* TiSiO4 (I-4): DFT-PBEsol bulk modulus K 100 GPa
* ordered Ge0.25Sn0.75O2 (C2/m): DFT-PBEsol bulk modulus K 197 GPa
* lead tin titanium oxide Pb2SnTiO6 (P4mm): SevenNet-0 (machine-learned potential) bulk modulus K 61 GPa
* Zr4CoHg (I422): MACE-MPA-0 (machine-learned potential) bulk modulus K 113 GPa
* Mn3Ni2AgP3 (Amm2): MACE-MPA-0 (machine-learned potential) bulk modulus K 90 GPa
* β-strontium disilicide (I4_1/amd): DFT-PBEsol bulk modulus K 59 GPa; vs experimental value: SrSi2 (SrSi2 type, P4332): bulk modulus 50.3 GPa
* chromium indium nitride Cr3InN4 (Pm-3m): SevenNet-l3i5 (machine-learned potential) (remark: not the ground state) bulk modulus K 206 GPa
* CsCl-type ScCd: PET-OMat-S (machine-learned potential) bulk modulus K 65 GPa
* Ge11Si (Cm): PET-OMAD-S (machine-learned potential) bulk modulus K 66 GPa
* barium zirconium tin oxide Ba2ZrSnO6 (P4/mmm): SevenNet-0 (machine-learned potential) bulk modulus K 145 GPa
* AlNO4 (P21): DFT-PBEsol bulk modulus K 48 GPa
* InGaAsSb (R3m): DFT (LDA) bulk modulus K 58 GPa
* Fe-Co-Pt-Au compound Fe2Co2PtAu3 (P4mm): MACE-MPA-0 (machine-learned potential) bulk modulus K 141 GPa
* Mo-Co compound MoCo3 (Pm-3m): DFT (r2SCAN) (remark: doubtful) bulk modulus K 269 GPa
* Ca6As2Cl3Br3 (Pmmm): PET-OMAD-S (machine-learned potential) bulk modulus K 39 GPa
* In3P2As (P3m1): PET-OMat-S (machine-learned potential) bulk modulus K 54 GPa
* cubic perovskite strontium zirconium trioxide, at 4.5 GPa: DFT (r2SCAN) bulk modulus K 185 GPa; vs experimental value: SrZrO3 (Pnma) at ambient pressure: bulk modulus 157 GPa (powder, quoted from McKnight et al. and Knight and Bull)
* PtSi (Pm-3m), on the lattice of CoSi: DFT-PBE bulk modulus K 685 GPa
* CrH2 (Fm-3m), on the lattice of VH2: MACE-MPA-0 (machine-learned potential) bulk modulus K 55 GPa
* lithium scandium oxide (P4_12_12): DFT-PBEsol bulk modulus K 70 GPa
* indium aluminum selenide InAlSe3 (C2/m): MACE-MPA-0 (machine-learned potential) bulk modulus K 46 GPa
* SnMoS4 (P-6m2): PET-OMat-S+D3(BJ) (machine-learned potential) (remark: doubtful: the cell is unstable against strain in DFT) bulk modulus K 51 GPa
* HgCdSeTe (R3m), on the lattice of HgZnSeTe: DFT-PBE bulk modulus K 62 GPa
* cubic perovskite potassium trifluoromanganate (Pm-3m): DFT (r2SCAN) bulk modulus K 73 GPa; vs experimental value: bulk modulus 64.89 GPa (cubic perovskite, 298 K, adiabatic, from single-crystal elastic constants, ultrasonic pulse)
* Pt2Ir2GeSi3 (Pm): MACE-MPA-0 (machine-learned potential) bulk modulus K 192 GPa
* ordered Hf0.5Zr0.5N (P3m1): PET-OMAD-S (machine-learned potential) bulk modulus K 235 GPa
* wurtzite Si0.5Ge0.5 (P6_3mc): GFN1-xTB (tight binding) bulk modulus K 76 GPa
* low quartz (silicon(IV) oxide): DFT-PBE bulk modulus K 42 GPa; vs experimental value: bulk modulus 38 GPa (trigonal, polycrystal, 293 K)
* face-centered cubic elemental rhodium: DFT-PBEsol bulk modulus K 292 GPa; vs experimental value: bulk modulus 270.4 GPa (300 K)
* ordered Mg0.75Zn0.25O (Pm-3m): DFT (r2SCAN) bulk modulus K 176 GPa
* MgHg3S2Te2 (P3m1): PET-OMAD-S (machine-learned potential) bulk modulus K 47 GPa
* elemental antimony (P6_3/mmc): DFT (LDA) bulk modulus K 59 GPa; vs experimental value: Sb (R-3m): bulk modulus 38.3 GPa (298 K)